According to r²SCAN, LaLuV2O8 in I-4m2, tetragonal (+1% biaxial (001) strain at constant perpendicular cell length) has a calculated lowest direct bandgap of 3.377 eV.

At the r²SCAN level, Sn4SiGe5 in Imm2 (-3% biaxial strain in the (010) plane) (remark: without LO-TO splitting) shows a highest Γ-point phonon frequency of 366 cm^-1.

At the r²SCAN+D3(BJ)-ATM level, SrSnF6 in P312, trigonal (+3.6% [11-20]/[1-100] shear strain) shows a lowest zone-centre optic mode frequency (negative when imaginary) of 46.91 cm^-1, a mean electronic dielectric constant ε∞ of 1.991 and a directionally averaged long-wavelength refractive index of 1.411.

According to rVV10, CaTlSCl in R3m, rhombohedral has a calculated lowest direct bandgap of 2.796 eV.

According to PET-MAD-S 1.6 (machine-learned potential), RhAgCu4 in F-43m, cubic has a formation energy from the elements of 0.09 eV atom⁻¹.

At the LDA level, Ca2InGaN2 in P4mm, tetragonal (under 3 GPa pressure) shows a volume per atom of 15.6 A^3/atom.

At the HSE06 level, MgZnSeTe in R3m, rhombohedral (biaxially strained by -1.6% in the (0001) plane) shows a calculated lowest direct bandgap of 2.465 eV.

At the PBEsol level, Zn2HgSe2Te in Cm shows a volume per atom of 26.2 A^3/atom.

According to r²SCAN, In3AlSb4 in I-42m, tetragonal (remark: without LO-TO splitting) has a highest Γ-point phonon frequency of 300 cm^-1.

When unstrained Ba5Ta4O15 (P-3m1) is measured, the volume is 14.23 Å³/atom (diffraction). At the PBEsol level, hexagonal perovskite Ba5Ta4O15 (biaxially strained by +3% in the (0001) plane) shows a volume per atom of 14.6 A^3/atom.

According to WC, MoVSi in P4/nmm has a calculated band gap Eg of 0.00 eV.

At the PBEsol level, InAlPSb in P3m1, trigonal shows a formation energy from the elements of -0.18 eV atom⁻¹.

At the PET-OMAD-S (machine-learned potential) level, CaCuBN in P4/nmm, tetragonal shows a single-crystal elastic constant C44 of 62.65 GPa, an isotropic Poisson ratio (VRH) of 0.294, an aggregate compressional wave velocity VP of 6.625 km/s, a S-wave velocity of the polycrystalline material of 3.579 km/s and a Debye temperature from elastic constants of 519.7 K.

At the HSE06 level, NiCuTe in F-43m, cubic (under 5 GPa pressure) shows a volume per atom of 15.8 A^3/atom.

At the SevenNet-l3i5 (machine-learned potential) level, Zn3HgS3Se in Pm shows a bulk modulus B of 58 GPa.

According to r²SCAN, 10H-silicon carbide in P3m1, trigonal (uniaxial ε_[0001] = +1%, ε⊥ = 0) has an E_strained − E_unstrained of 1.827 meV atom⁻¹ and an axial stress under uniaxial loading (tensile positive) of 5.620 GPa.

At the HSE06 level, RhNiZn2 in Fm-3m, cubic (remark: doubtful: it includes the strain energy of another functional's geometry) shows a formation energy from the elements of -0.44 eV atom⁻¹.

According to HSE06, In3Ga2P4As in Imm2, orthorhombic (biaxially strained by -1.5% in the (001) plane) has a unit-cell parameter a of 4.003 angstrom, a unit-cell parameter b of 4.012 angstrom, a c of 29.42 angstrom, a theoretical density of 4.799 g/cm³, a mean nearest-neighbour distance of 2.453 angstrom and a shortest In–neighbor distance in the first coordination shell of 2.525 angstrom.

According to HSE06, Pb4S2SeTe in C2/m, monoclinic has a calculated band gap Eg of 0.94 eV.

At the PBEsol level, Hf2IrAg in P4/mmm shows a bulk modulus B of 178 GPa.

At the HSE06 level, Y3Zn2 in Cmmm, orthorhombic shows a density of electronic states g(E) within roughly 0.2 eV on either side of the Fermi level of 0.833 states/eV per atom.

According to TM, RbInO2 in R3m, rhombohedral has an electron band mass of 0.29 mₑ.

According to HSE06, Sr2AuP in R3m, rhombohedral has a calculated band gap Eg of 0.92 eV.

At the GAM level, Y2Se3 (yttrium sesquiselenide) in C2/c, monoclinic (remark: doubtful) shows an electron band mass of 0.41 mₑ.